- tetragonal ReMoO6 (P42_12): DFT-PBEsol enthalpy of formation -1.82 eV/atom
- monoclinic Sn5Si7 (Cm): RPBE (remark: doubtful: it includes the strain energy of another functional's geometry) enthalpy of formation 0.15 eV/atom
- orthorhombic ordered W0.5Mo1.5NiPt (Pmm2): DFT-PBEsol enthalpy of formation -0.17 eV/atom
- LiAgCuS2 (C2/m): DFT (LDA) (remark: doubtful: it includes the strain energy of another functional's geometry) enthalpy of formation -0.31 eV/atom
- trigonal ordered Sn0.5Si0.5C (P3m1): SevenNet-l3i5 (machine-learned potential) enthalpy of formation 0.40 eV/atom
- NiSiC (F-43m): DFT (r2SCAN) enthalpy of formation 0.89 eV/atom
- rhombohedral BiFeO3 (R3c): DFT (LDA) (remark: doubtful: it includes the strain energy of another functional's geometry) enthalpy of formation -1.49 eV/atom
- cubic KTaO3 (Pm-3m): DFT-PBEsol (remark: doubtful: it includes the strain energy of another functional's geometry) enthalpy of formation -2.71 eV/atom; vs expt.: formation enthalpy = -1408 kJ/mol (perovskite, powder, calorimetry)